Calculated properties

With PBE+D3(BJ), we obtain for GeSSe (space group P3m1) a lattice constant a of 3.505 Å, a unit-cell edge length c of 5.853 Å, a mass density of 4.897 g/cm3 and a mean distance to the closest neighbouring atom of 2.480 Å. As measured, GeSSe (α) has a density of 4 g/cm³. With DFT-PBE, we obtain for NbCr2Si6 (space group C222) (biaxially strained by -2% in the (001) plane) a lattice constant a of 4.517 Å, a b of 7.725 Å, a unit-cell edge length c of 6.491 Å, a mass density of 5.358 g/cm3, a mean distance to the closest neighbouring atom of 2.486 Å and a shortest bond length from Cr to its first coordination sphere of 2.454 Å. Calculations on 3R-CuAlO2 (biaxially strained by -1.2% in the (0001) plane) with DFT-PBE yield a lattice constant a of 2.847 Å, a unit-cell edge length c of 17.18 Å, a mass density of 5.059 g/cm3, a mean distance to the closest neighbouring atom of 1.893 Å, a shortest bond length from Al to its first coordination sphere of 1.913 Å and a d_max from Al to its first coordination shell of 1.913 Å. Experimentally, unstrained CuAlO2 (rhombohedral, R-3m) has a = 2.864, c = 16.95 Å and a density of 5.104 g/cm³ (X-ray). Calculations on WMo6CrN8 (space group Pm) (biaxially strained by +1% in the (001) plane) with DFT (LDA) yield a lattice constant a of 4.897 Å, a b of 2.827 Å, a unit-cell edge length c of 11.11 Å, a mass density of 9.970 g/cm3, a mean distance to the closest neighbouring atom of 2.112 Å and a shortest bond length from N to its first coordination sphere of 2.057 Å. With PBE+D3(BJ), we obtain for In3NSb2 (space group Immm) (at 4.5 GPa) a lattice constant a of 3.232 Å, a b of 5.336 Å, a unit-cell edge length c of 14.60 Å, a mass density of 7.941 g/cm3, a mean distance to the closest neighbouring atom of 2.544 Å and a shortest bond length from In to its first coordination sphere of 2.270 Å. Calculations on MnFe2Si (space group R-3m) with DFT-PBE (remark: doubtful) yield a lattice constant a of 3.950 Å, a unit-cell edge length c of 9.697 Å, a mass density of 7.404 g/cm3, a mean distance to the closest neighbouring atom of 2.402 Å, a shortest bond length from Fe to its first coordination sphere of 2.399 Å and a d_max from Fe to its first coordination shell of 2.824 Å. With DFT-PBE, we obtain for L11 NiCu (space group R-3m) a lattice constant a of 2.515 Å, a unit-cell edge length c of 12.41 Å, a mass density of 8.956 g/cm3 and a mean distance to the closest neighbouring atom of 2.515 Å. With DFT-PBEsol, we obtain for PbZn3Se2Te2 (space group Cm) a lattice constant a of 15.49 Å, a b of 4.170 Å, a unit-cell edge length c of 7.233 Å, a mass density of 6.130 g/cm3, a mean distance to the closest neighbouring atom of 2.556 Å and a β (conventional cell) of 108.8 °. With DFT-PBEsol, we obtain for Rb2CuSbCl6 (space group P-3m1) a lattice constant a of 7.179 Å, a unit-cell edge length c of 6.071 Å, a mass density of 3.487 g/cm3, a mean distance to the closest neighbouring atom of 2.757 Å, a shortest bond length from Sb to its first coordination sphere of 2.636 Å and a d_max from Sb to its first coordination shell of 2.636 Å. With PBE+U, we obtain for Mg3CoGe2O8 (space group P2_1/c) a lattice constant a of 4.978 Å, a b of 10.45 Å, a unit-cell edge length c of 7.843 Å and a β (conventional cell) of 129.2 °. Calculations on Si2N2O (space group Cmc2_1) (-1% [100] uniaxial strain) with DFT-PBE yield a lattice constant a of 8.876 Å, a b of 5.565 Å, a unit-cell edge length c of 4.902 Å, a mass density of 2.748 g/cm3, a mean distance to the closest neighbouring atom of 1.674 Å and a shortest bond length from O to its first coordination sphere of 1.635 Å. In the lab, Si2N2O (Cmc21) shows a = 8.871, b = 5.491, c = 4.85 Å (diffraction, on the paper's own axes). In the lab, unstrained Si2N2O (Cmc21) shows a density of 2.8 g/cm³ (theoretical (fully dense) density). Calculations on Cu2O (space group Pn-3m) with DFT-PBE yield a lattice constant a of 4.322 Å, a mass density of 5.888 g/cm3, a mean distance to the closest neighbouring atom of 1.871 Å, a shortest bond length from O to its first coordination sphere of 1.871 Å and a d_max from O to its first coordination shell of 1.871 Å. Experimentally, it has a = 4.263 Å and a density of 6.1 g/cm³ (Cu2O type, 293 K, X-ray density). With DFT-PBEsol, we obtain for Ga2TeS (space group R-3m) a lattice constant a of 3.915 Å, a unit-cell edge length c of 18.84 Å, a mass density of 5.958 g/cm3 and a mean distance to the closest neighbouring atom of 2.707 Å. With DFT (r2SCAN), we obtain for orthorhombic CrB (+1% [010] uniaxial strain) a lattice constant a of 2.896 Å, a b of 7.872 Å, a unit-cell edge length c of 2.896 Å, a mass density of 6.317 g/cm3, a mean distance to the closest neighbouring atom of 1.958 Å and a shortest bond length from B to its first coordination sphere of 1.771 Å. In experiments on CrB (Cmcm), a = 2.972, b = 7.865, c = 2.93 Å (powder, X-ray diffraction, on the paper's own axes). In experiments on unstrained CrB (orthorhombic (ξ), Cmcm), the density is 6.05 g/cm³ (pycnometry). With DFT (r2SCAN), we obtain for Nb2Ti6Si7Ge (space group Pmmm) (6 GPa) a lattice constant a of 3.569 Å, a b of 4.262 Å, a unit-cell edge length c of 15.11 Å, a mass density of 5.364 g/cm3, a mean distance to the closest neighbouring atom of 2.585 Å and a shortest bond length from Si to its first coordination sphere of 2.545 Å. Calculations on ZrMoN2 (space group P-3m1) (2.5 GPa) with DFT-PBEsol yield a lattice constant a of 2.925 Å, a unit-cell edge length c of 5.795 Å, a mass density of 8.323 g/cm3, a mean distance to the closest neighbouring atom of 2.199 Å, a shortest bond length from N to its first coordination sphere of 2.172 Å and a d_max from N to its first coordination shell of 2.279 Å. Calculations on La4Y2O9 (space group C2/m) (biaxially strained by -1.5% in the (100) plane) with DFT (r2SCAN) yield a lattice constant a of 13.89 Å, a b of 3.791 Å, a unit-cell edge length c of 8.841 Å, a mass density of 6.391 g/cm3, a mean distance to the closest neighbouring atom of 2.325 Å and a shortest bond length from La to its first coordination sphere of 2.330 Å. With DFT (r2SCAN), we obtain for Cr3NiSb4 (space group P-3m1) a lattice constant a of 4.029 Å, a unit-cell edge length c of 11.56 Å, a mass density of 7.168 g/cm3 and a mean distance to the closest neighbouring atom of 2.710 Å. Calculations on Li2TaNbO6 (space group R3) with DFT-PBEsol yield a lattice constant a of 5.199 Å, a unit-cell edge length c of 14.17 Å, a mass density of 5.762 g/cm3, a mean distance to the closest neighbouring atom of 1.947 Å, a shortest bond length from Ta to its first coordination sphere of 1.907 Å and a d_max from Ta to its first coordination shell of 2.092 Å. Calculations on A15 V3Ge (+1% [111] uniaxial strain) with DFT (r2SCAN) yield a lattice constant a of 4.744 Å, a mass density of 7.014 g/cm3, a mean distance to the closest neighbouring atom of 2.442 Å, a shortest bond length from V to its first coordination sphere of 2.372 Å, a d_max from V to its first coordination shell of 2.935 Å and an avg. transverse strain εT of -0.365 %. Measurements on unstrained V3Ge (Pm-3n) find a = 4.775 Å (diffraction). Calculations on Y2O2Se (space group I4/mmm) (3 GPa) with DFT-PBEsol yield a lattice constant a of 3.755 Å, a unit-cell edge length c of 11.79 Å, a mass density of 5.768 g/cm3, a mean distance to the closest neighbouring atom of 2.395 Å, a shortest bond length from Se to its first coordination sphere of 3.222 Å and a d_max from Se to its first coordination shell of 4.071 Å. With DFT-PBEsol, we obtain for LaYCu2Sb4 (space group P4mm) (+1.2% biaxial strain in the (110) plane) a lattice constant a of 4.304 Å, a unit-cell edge length c of 10.09 Å, a mass density of 7.479 g/cm3, a mean distance to the closest neighbouring atom of 2.869 Å, a shortest bond length from Cu to its first coordination sphere of 2.644 Å and a d_max from Cu to its first coordination shell of 2.645 Å. With PBE+U, we obtain for Ba2CoB2O6 (space group C2/m) a lattice constant a of 9.605 Å, a b of 5.275 Å, a unit-cell edge length c of 6.374 Å and a β (conventional cell) of 117.5 °. In experiments on it, a = 11.978, b = 5.326, c = 10.322 Å (single crystal, 296 K, single-crystal X-ray diffraction, on the paper's own axes). Calculations on YSc5N6 (space group P-3m1) with DFT (LDA) yield a lattice constant a of 3.178 Å, a unit-cell edge length c of 15.57 Å, a mass density of 4.848 g/cm3 and a mean distance to the closest neighbouring atom of 2.239 Å.